{"compound": "orthorhombic manganese sulfate", "space_group": "Cmcm, #63", "method": "r2SCAN+U", "cell volume per atom [A^3/atom]": 11.6, "lab value": "volume = 12.09 Å³/atom (diffraction)"}
{"compound": "hexagonal BaFeO2F", "space_group": "P63/mmc, #194", "method": "r2SCAN+rVV10", "cell volume per atom [A^3/atom]": 13.4}
{"compound": "orthorhombic HgSi2H6", "space_group": "Pnnm, #58", "method": "r2SCAN+D4", "cell volume per atom [A^3/atom]": 14.2}
{"compound": "trigonal BaFeAlH6", "space_group": "P312, #149", "method": "r2SCAN", "cell volume per atom [A^3/atom]": 10.3}
{"compound": "orthorhombic MnOsO4", "space_group": "Cmmm, #65", "method": "r2SCAN", "cell volume per atom [A^3/atom]": 10.2}
{"compound": "tetragonal K2NaLuF6", "space_group": "I4/m, #87", "method": "HSE06", "cell volume per atom [A^3/atom]": 16.5}
{"compound": "orthorhombic V2BC", "space_group": "Cmcm, #63", "method": "r2SCAN", "cell volume per atom [A^3/atom]": 9.1}
{"compound": "orthorhombic barium metaniobate", "space_group": "Pbam, #55", "method": "HSE06", "cell volume per atom [A^3/atom]": 13.8, "lab value": "BaNb2O6 (P21/c): volume = 13.86 Å³/atom (diffraction)"}